Computed values

Calculations on MnFeNi6 (#225) with DFT-PBE yield a total magnetic moment per atom of 1.25 Bohr magnetons per atom.
With PET-OMat-S (machine-learned potential), we obtain for SnGe4C (#156) a lowest zone-center optical phonon frequency (negative if imaginary) of 41.97 cm^-1.
Calculations on Ti2Ta2NbVC6 (Amm2) (-4.5% uniaxial strain along [001]) with revTPSS yield a DOS near EF (about ±0.4 eV) of 0.381 states/eV per atom.
With B3PW91, we obtain for BaK2S2 (#164) (-0.5% uniaxial strain along [11-20]) a theoretical direct gap Eg,dir of 4.356 eV.
With DFT-PBE, we obtain for CdPbSeTe (#25) a formation energy per atom of -0.39 eV per atom.
With DFT (LDA), we obtain for GaAlN2 (#160) (+3% biaxial strain in the (0001) plane) (remark: without LO-TO splitting) an ω_max(Γ) of 704 cm^-1.
With DFT (LDA), we obtain for pyrite-type palladium disulfide (#205) a mean atomic volume of 16.3 Å³ per atom. When PdS2 (Pbca) is measured, the volume is 18.99 Å³/atom (diffraction).
With DFT-r2SCAN, we obtain for AuAg2CuIn12 (#25) (-1.6% biaxial strain in the (100) plane) a length of lattice vector a of 4.758 Å, a cell parameter along the b axis of 5.878 Å, a length of lattice vector c of 13.78 Å, a D_calc of 7.991 g/cc, an average nearest-neighbor distance of 2.786 Å and a smallest first-neighbour distance of gold of 2.776 Å.